rhombohedral Zn₂BiS (R3̄m) | DFT-r2SCAN | mass density 7.595 g cm⁻³ | ⟨dNN⟩ 2.647 Å | lattice parameter a 3.665 Å | cell parameter along the c axis 20.97 Å | average nearest-neighbor distance at the 3-coordinate Zn site 2.538 Å
B2 RhIn, -2% biaxial strain in the (001) plane | DFT-r2SCAN | mass density 11.00 g cm⁻³ | ⟨dNN⟩ 2.776 Å | minimum distance from Rh to its nearest neighbors 2.776 Å | largest Rh–ligand distance in the first coordination shell 2.776 Å | out-of-plane strain normal to (001) 4.053 %
cubic sodium antimonide, +1.5% biaxial strain in the (001) plane | DFT-r2SCAN | mass density 3.044 g cm⁻³ | ⟨dNN⟩ 3.234 Å | minimum distance from Sb to its nearest neighbors 3.234 Å | largest Sb–ligand distance in the first coordination shell 3.234 Å | out-of-plane strain normal to (001) -1.965 % [expt.: unstrained Na3Sb (Na3As type, P63/mmc): density 2.69 g/cm³ (X-ray density)]
orthorhombic mercuric oxide | r²SCAN+D3(BJ) | mass density 11.08 g cm⁻³ | lattice parameter a 6.687 Å [expt.: density 11.14 g/cm³ (293 K, red form), a = 6.612, b = 5.52, c = 3.521 Å (on the paper's own axes)]